Calculated properties

Cu4MgY (space group No. 216), in the unit cell of MgYCo4
functional: DFT-HSE06
near-Fermi-level density of states (DOS, window half-width ≈ 0.2 eV): 0.365 states/eV per atom

Co3MoRu3Ti (space group No. 99)
functional: DFT-PBEsol
C33: 387.9 GPa
C44: 178.9 GPa
Poisson's ratio (Voigt–Reuss–Hill average): 0.295
polycrystalline longitudinal elastic wave velocity vl: 6.622 km s⁻¹
polycrystalline transverse sound velocity: 3.570 km s⁻¹
Debye temperature ΘD from the average sound velocity: 511.5 K

ordered InP0.4As0.6 (space group No. 8), at 6 GPa
functional: DFT-HSE06
remark: without LO-TO splitting
highest phonon wavenumber at q = 0 (without LO–TO splitting): 358 cm-1

glaserite-type Cs3Mo2NaO8
functional: DFT-PBEsol
CBM effective mass: 3.55 m0

TiPtS3Te (space group P3m1)
functional: rVV10
average volume per atom: 22.0 Å³ per atom

RbScO2 (space group P63/mmc)
functional: r²SCAN+D3(BJ)-ATM
average volume per atom: 14.5 Å³ per atom
experiment: volume = 14.63 Å³/atom (diffraction)

TiZnZr (space group No. 107)
functional: MS2
near-Fermi-level density of states (DOS, window half-width ≈ 0.2 eV): 0.964 states/eV per atom
mean Fermi speed: 2.869 10⁵ m/s

LaSbS2F2 (space group Pmn21), +2.25% biaxial strain in the (001) plane, other dimensions held
functional: TASK
calculated energy band gap: 2.57 eV

AlBInP3 (space group No. 8), -1.2% uniaxial deformation along [010]
functional: DFT-PBEsol
calculated minimum vertical band gap: 0.538 eV

FeHfTi2 (space group No. 71)
functional: DFT-HSE06
calculated energy band gap: 0.00 eV

Ge2O6Zr (space group No. 162), +2.25% [11-20]/[0001] shear strain
functional: DFT-r2SCAN
⟨dNN⟩: 1.908 angstrom
minimum distance from Zr to its nearest neighbors: 2.100 angstrom
d_max from Zr to its first coordination shell: 2.141 angstrom

ICl (iodine chloride) (space group No. 14)
functional: BEEF-vdW
remark: doubtful: it relaxed to a cell whose proportions differ from the given one's by over 8%
ΔHf: -0.38 eV per atom
experiment: formation enthalpy = -8.4 kcal/mol (298 K)

1T-palladium diselenide (space group No. 164)
functional: DFT-PBEsol
minimum optical phonon frequency ω_min at the Γ point (imaginary modes negative): 112.1 cm-1

CuNSr2Zn (space group No. 123)
functional: DFT-r2SCAN
c-axis resistivity scaling figure of merit (ρ0λ): 7.994 10⁻¹⁶ Ω m²

AgAu4Sn3 (space group No. 25), +2% uniaxial deformation along [001]
functional: DFT-r2SCAN
remark: without LO-TO splitting
highest phonon wavenumber at q = 0 (without LO–TO splitting): 169 cm-1

MgCd2S2Se (space group P1)
functional: PET-OMAD-S (machine-learned potential)
average volume per atom: 19.9 Å³ per atom